Simulation summary

1. Rb2PdCl3I (Amm2), neutral Rb vacancy, 28-atom cell: DFT-HSE06 calculated widest gap in the density of states around EF 1.565 eV, calculated highest occupied to lowest unoccupied eigenvalue gap 0.893 eV, total magnetization of the cell 1 Bohr magnetons, largest local magnetic moment (spin contribution) 0.273 Bohr magnetons
2. ZrSnS2Se2 (No. 8): B3LYP calculated widest gap in the density of states around EF 1.028 eV, calculated highest occupied to lowest unoccupied eigenvalue gap 1.028 eV
3. ordered Sn0.5Ge0.5Se (No. 156), Li atom occupying a Ge lattice site (site 2 of 3), 1 in every 9 substituted: optB88-vdW calculated widest gap in the density of states around EF 0.301 eV, calculated highest occupied to lowest unoccupied eigenvalue gap 0.000 eV
4. Hf4TiS4Se6 (No. 156), neutral Se self-interstitial, 45 atoms per supercell: GW (G0W0@r2SCAN) calculated widest gap in the density of states around EF 0.734 eV, calculated highest occupied to lowest unoccupied eigenvalue gap 0.734 eV
5. Ga8Te3SeS4 (No. 1), neutral S on the Te site (site 3 of 3), 32 atoms per supercell: HSE06+D3(BJ) calculated widest gap in the density of states around EF 1.364 eV, calculated highest occupied to lowest unoccupied eigenvalue gap 1.364 eV
6. CdZn3S3Se (Amm2): DFT-HSE06 calculated widest gap in the density of states around EF 2.172 eV, calculated highest occupied to lowest unoccupied eigenvalue gap 2.172 eV
7. BaH4O2Br2 (No. 15): PBE0 calculated widest gap in the density of states around EF 6.348 eV, calculated highest occupied to lowest unoccupied eigenvalue gap 6.348 eV
8. tetragonal Pb3O4, P atom occupying a Pb lattice site (3-fold site), 1 in every 12 substituted: DFT-PBEsol calculated widest gap in the density of states around EF 0.318 eV, calculated highest occupied to lowest unoccupied eigenvalue gap 0.000 eV [experiment: undoped Pb3O4 (P42/mbc): band gap 2.1 eV (powder, optical)]
9. LiNbO2 (No. 194): DSH calculated widest gap in the density of states around EF 2.598 eV, calculated highest occupied to lowest unoccupied eigenvalue gap 2.598 eV
10. MgZnSnO4 (No. 8), neutral Sn vacancy (6-fold site), 28 atoms per supercell: optB88-vdW (remark: doubtful: the moment doesn't fit the electron count, so bands are partly filled on this k-mesh) calculated widest gap in the density of states around EF 0.937 eV, calculated highest occupied to lowest unoccupied eigenvalue gap 0.000 eV
11. MgCd2ZnSe4 (P3m1), Bi substituting for Se (next to 3 Mg and 1 Zn), 1 in 16: HLE17 (remark: doubtful) calculated widest gap in the density of states around EF 0.478 eV
12. chalcopyrite ZnSnAs2 (No. 122): DFT-r2SCAN calculated widest gap in the density of states around EF 0.346 eV, calculated highest occupied to lowest unoccupied eigenvalue gap 0.346 eV [experiment: band gap 0.67 eV]
13. InAlB2N4 (No. 6): DFT (LDA) calculated widest gap in the density of states around EF 2.176 eV, calculated highest occupied to lowest unoccupied eigenvalue gap 2.176 eV
14. SrVP2O8 (No. 12), neutral Sr vacancy, 48 atoms per supercell: BEEF-vdW calculated widest gap in the density of states around EF 0.910 eV, calculated highest occupied to lowest unoccupied eigenvalue gap 0.000 eV
15. NiB2O4 (No. 15): DFT-PBEsol (remark: not the ground state; doubtful) calculated widest gap in the density of states around EF 3.007 eV
16. In2Al2P3As (No. 42), neutral Al on the In site, 32 atoms per supercell: r2SCAN+SOC calculated widest gap in the density of states around EF 1.691 eV, calculated highest occupied to lowest unoccupied eigenvalue gap 1.691 eV